Calculated properties

## GeSSe (space group P3m1, No. 156)
PBE+D3(BJ) results
volume: 21 Å³ per atom

## InCuS2 (space group P3m1, No. 156)
PBE results
volume: 22 Å³ per atom
lab value: InCuS2 (I-42d): volume = 21.04 Å³/atom (diffraction)

## antifluorite Rb2O (space group Fm-3m, No. 225)
MACE-MPA-0 (machine-learned potential) results
volume: 26 Å³ per atom
lab value: volume = 25.52 Å³/atom (diffraction)

## Al12PtCu3 (space group Im-3m, No. 229)
PBE results
volume: 15 Å³ per atom

## Ga2AlInO6 (space group Cm)
MACE-MPA-0 (machine-learned potential) results
volume: 12 Å³ per atom

## CsRbH4P2O8 (space group Pm)
PBE results
volume: 15 Å³ per atom

## Ru2TiTa (space group Pmma, No. 51)
MACE-MPA-0 (machine-learned potential) results
volume: 15 Å³ per atom

## SnSe2 (space group Fdd2, No. 43)
PET-MAD-S 1.6 (machine-learned potential) results
volume: 32 Å³ per atom
lab value: SnSe2 (P-3m1): volume = 25.64 Å³/atom (diffraction)

## HgMg3Cd4S4Se4 (space group P3m1, No. 156)
PBEsol results
volume: 26 Å³ per atom

## Pb4SeS3 (space group Pm-3m)
LDA results
volume: 25 Å³ per atom

## Ta3CN2 (space group Cm, No. 8)
SevenNet-l3i5 (machine-learned potential) results
volume: 11 Å³ per atom

## rhombohedral NbLiO3 (space group R3c, No. 161)
SevenNet-0+D3(BJ) (machine-learned potential) results
volume: 11 Å³ per atom
lab value: volume = 10.62 Å³/atom (diffraction)

## Hg4S2SeTe (space group Cm)
PBEsol results
volume: 29 Å³ per atom

## AgSe3 (space group Im-3m, No. 229)
PBEsol results
volume: 21 Å³ per atom

## Al3BN4 (space group P-6m2)
LDA results
remark: doubtful: it relaxed to a cell whose proportions differ from the given one's by over 8%
volume: 11 Å³ per atom

## RbCsGeF6 (space group F-43m, No. 216)
rSCAN results
volume: 19 Å³ per atom

## c-BP
LDA results
volume: 11 Å³ per atom
lab value: volume = 11.68 Å³/atom (diffraction)

## ordered Sc0.75In0.25N (space group Pmmm, No. 47)
PET-OMAD-S (machine-learned potential) results
volume: 12 Å³ per atom

## In2PAs (space group P-4m2)
PBE+D4 results
volume: 27 Å³ per atom

## ordered Ba0.5Sr0.5Mg (space group Cm, No. 8)
PBE results
volume: 39 Å³ per atom

## NbTaLiNaO6 (space group R3, No. 146)
SevenNet-0 (machine-learned potential) results
volume: 12 Å³ per atom

## Si4Ge3C (space group Pm, No. 6)
GFN1-xTB (tight binding) results
volume: 20 Å³ per atom

## ordered AgBr0.5I0.5 (space group C2/m, No. 12)
PBE results
volume: 27 Å³ per atom

## FeNi (space group Cccm, No. 66)
CHGNet 0.3.0 (machine-learned potential) results
volume: 11 Å³ per atom
lab value: FeNi (P4/mmm): volume = 11.49 Å³/atom (diffraction)

## ordered Ta0.5Nb0.5N (space group P-6m2, No. 187)
PET-OMat-S (machine-learned potential) results
volume: 11 Å³ per atom

## MgB2 (space group Cmmm, No. 65)
PBE results
volume: 10 Å³ per atom
lab value: MgB2 (P6/mmm): volume = 9.68 Å³/atom (diffraction)

## BaSr2Zr3O9 (space group P-3m1)
PBE results
volume: 15 Å³ per atom

## ordered NaBr0.75Cl0.25 (space group Pm-3m, No. 221)
PBE results
volume: 26 Å³ per atom

## 4H-CdI2
PET-OMat-S+D3(BJ) (machine-learned potential) results
volume: 36 Å³ per atom
lab value: CdI2 (P3m1): volume = 35.47 Å³/atom (diffraction)

## Ga2AlIn3S2Se4 (space group Cm, No. 8)
PBE+D3(BJ) results
volume: 26 Å³ per atom

## NiPdPtFe3 (space group Amm2, No. 38)
MACE-MPA-0 (machine-learned potential) results
volume: 13 Å³ per atom

## AlCu (space group R-3m, No. 166)
r²SCAN results
volume: 13 Å³ per atom
lab value: AlCu (C2/m): volume = 14.03 Å³/atom (diffraction)